Sr₆S₅Se (C2/m), (010) surface plane, d_slab = 6.4 Å by r2SCAN → calculated smallest direct gap 1.713 eV
MgZn₄S₄Te (R3m) by HISS → calculated smallest direct gap 1.652 eV, hole mass (harmonic mean over directions) 0.327 m_e
Ca₂AsH (P4/nmm), (001) surface plane, d_slab = 8.1 Å by LDA → calculated smallest direct gap 1.570 eV
BeZnTe2 (Cm), (010) surface, 10.3 Å film by HISS → calculated smallest direct gap 3.298 eV
lithium zirconium oxide (Li₂ZrO₃) (Cmmm) by HSE06 → calculated smallest direct gap 5.841 eV [measured: Li2ZrO3 (C2/c): smallest direct gap 5.5 eV (powder, UV-vis diffuse reflectance)]
cesium palladium telluride (Cs₂PdTe₂) (Immm), (010) surface plane, d_slab = 8.2 Å by HSEsol+SOC → calculated smallest direct gap 1.827 eV
calcium vanadium nitride (Ca₃VN₃) (Cmcm), (001) surface plane, d_slab = 12.5 Å by HSE06 → calculated smallest direct gap 1.021 eV
KZnSb (P63/mmc), (11-20) surface, 4.5 Å film by GAM → calculated smallest direct gap 1.089 eV
magnesium lead iodide (MgPb₂I₆) (C2/m), 2D form, 3-layer slab by HISS+SOC → calculated smallest direct gap 2.811 eV
ordered Sn₀.₂Ge₀.₄Si₀.₄ (C2/m), (100) surface plane, H-passivated thin film, t = 10.1 Å by N12 → calculated smallest direct gap 0.877 eV
GaAl₂B₂N₅ (Imm2), (010) surface plane, d_slab = 14.3 Å by HSE06 → calculated smallest direct gap 3.123 eV
ZnTe (F-43m) by LAK → calculated smallest direct gap 2.053 eV [measured: band gap 2.25 eV (sphalerite, at Γ)]
potassium silver selenide (KAgSe) (P4/nmm), (100) surface plane, d_slab = 8.9 Å by HSEsol → calculated smallest direct gap 1.453 eV
LaInOSe₂ (P4/nmm) by HSEsol → calculated smallest direct gap 1.833 eV
barium zinc oxide (BaZnO₂) (Pnma), (100) surface plane, d_slab = 6.0 Å by HISS+SOC → calculated smallest direct gap 3.418 eV
Pb₄SSe₂Te (P4/mmm), (110) surface plane, d_slab = 12.3 Å by HISS+SOC → calculated smallest direct gap 1.002 eV